How well do first-principles methods describe (SOF3)(AsF6) (Pnma)?

Volume: calculated: r2SCAN+rVV10 13.18 Å³/atom | experiment: 14.15 Å³/atom (diffraction)